Simulation summary

crystal	symmetry	system	expt.	method	atomic volume [Å3/atom]
Pt10Au3Zn9	C2/m	-	-	r2SCAN meta-GGA	14.7
orthorhombic La3NTe	Cmcm	-	-	r²SCAN+rVV10	27.9
orthorhombic titanium sulfide Ti7S8	Amm2	-	-	DFT (PBEsol)	14.8
Er5Pd2Au	P4/ncc	-	-	r2SCAN meta-GGA	23.9
Pr3AsO6	P21	-	-	r2SCAN meta-GGA	16.3
Gd2ZrO5	Cmcm	-	-	r2SCAN meta-GGA	16.2
A-site-ordered perovskite CaCu3Ti4O12	-	-	volume 10.09 Å³/atom (diffraction)	r²SCAN+U	10.1
hexagonal ordered In0.5Al0.5Te	P63mc	-	-	r²SCAN+rVV10	33.3
hexagonal manganese tantalum oxide MnTa3O6	P6322	-	-	r2SCAN meta-GGA	12.2
triclinic KBa31Ti7PN32	P1	-	-	r²SCANh	20.9
orthorhombic calcium molybdenum oxide Ca2MoO4	Pbca	spin-restricted	-	r2SCAN meta-GGA	12.9
In4TeSe5	Imma	-	-	r²SCAN+rVV10	27.8
cubic Sc3Co7Ni5 intermetallic	Fm-3m	-	-	r2SCAN meta-GGA	12.7
MgTiVO4	P4122	-	-	r2SCAN meta-GGA	10.7
trigonal thallium yttrium selenide TlYSe2	P-3m1	-	-	HSE06+D3	27.9
monoclinic Ba7CuFe8As16O44	Pm	-	-	r²SCAN+U	16.1
hexagonal potassium niobium telluride KNbTe2	P63/mmc	-	-	r2SCAN meta-GGA	28.4
monoclinic InVO2F4	P21/m	-	-	r²SCAN+rVV10	14.7
tetragonal Cu2AuPS4	I-4	-	-	HSE06+D3	17.9
orthorhombic Ta4B4Sb	Immm	-	-	r2SCAN meta-GGA	13.8
tetragonal Na4(BH4)3Br	P-42m	-	-	r²SCAN+rVV10	10.4
rhombohedral Ti6Ta3Au4C6H	R3m	-	-	r2SCAN meta-GGA	12.7
trigonal LuGeSe3	P-31c	-	-	HSE06+D3	25.1
monoclinic bismuth magnesium oxide Bi2MgO4	P21/c	-	-	r²SCAN+rVV10	15.3
hexagonal strontium gallium oxide SrGa4O7	P63/m	-	SrGa4O7 (C2/c): volume 14.11 Å³/atom (diffraction)	r2SCAN meta-GGA	12.4
Cs2Pt3	R-3m	-	-	r2SCAN meta-GGA	34.2
orthorhombic cesium silver zirconium sulfide CsAgZrS3	Cmcm	-	-	r2SCAN meta-GGA	25.6
orthorhombic (NO2)IrF6	Cmmm	-	-	r²SCAN+rVV10	12.4
monoclinic strontium tantalum oxide Sr3Ta2O8	C2/c	-	-	r2SCAN meta-GGA	15.3
tetragonal lanthanum rhenium oxide La2ReO5	I4/m	-	-	r²SCAN+rVV10	14.9
tetragonal MnAuCd intermetallic	I4mm	-	-	r2SCAN meta-GGA	17.9
rhombohedral cesium gallium telluride Cs2Ga7Te	R-3m	-	-	r²SCAN+rVV10	29.5